Simulation summary

Calculations on Sr2VF6 (P21/c) with r2SCAN+U yield a volume of 15.1 Å³/atom.

Calculations on Zn2Ga5Al5 (C2/m) with r2SCAN meta-GGA yield a volume of 17.2 Å³/atom.

Calculations on YbGeTeO6 (P312, No. 149) with r2SCAN meta-GGA yield a volume of 12.5 Å³/atom.

Calculations on Ti4C2P (Cmcm, No. 63) with r2SCAN meta-GGA yield a volume of 12.4 Å³/atom.

Calculations on Sn4O(PO4)2 (P21/c) with r2SCAN meta-GGA yield a volume of 15.9 Å³/atom.

Calculations on CsLaCdO3 (P21/m) with r2SCAN meta-GGA yield a volume of 22.0 Å³/atom.

Calculations on C20H12B2Br2 (P21/c) with r2SCAN+rVV10 yield a volume of 10.7 Å³/atom. As measured, it has a volume of 11.03 Å³/atom (123 K, diffraction).

Calculations on SrZr3N4 (R-3m, No. 166) with r2SCAN meta-GGA yield a volume of 13.2 Å³/atom.

With r2SCAN meta-GGA, we obtain for Gd5O4(TeO3)2Br3 (C2/m, No. 12) a volume of 18.0 Å³/atom.

Calculations on CaEuSb (I4/mmm, No. 139) with r2SCAN+rVV10 yield a volume of 32.3 Å³/atom.

With r2SCAN meta-GGA, we obtain for Y2SnGe2 (P4/mbm, No. 127) a volume of 23.2 Å³/atom.

Calculations on K2ZnSiSe4 (Fddd, No. 70) with r2SCAN+rVV10 yield a volume of 28.1 Å³/atom.

With r2SCAN meta-GGA, we obtain for Pd8Sb2Te (C2/m, No. 12) a volume of 17.1 Å³/atom.

With r2SCAN meta-GGA, we obtain for BeAl2S4 (I-4, No. 82) a volume of 19.1 Å³/atom.

With r2SCAN meta-GGA, we obtain for RuTa2(P2O7)3 (P21/c, No. 14) a volume of 13.3 Å³/atom.

Calculations on Rb2AmCl5 (Pnma) with r2SCAN+rVV10 yield a volume of 28.9 Å³/atom.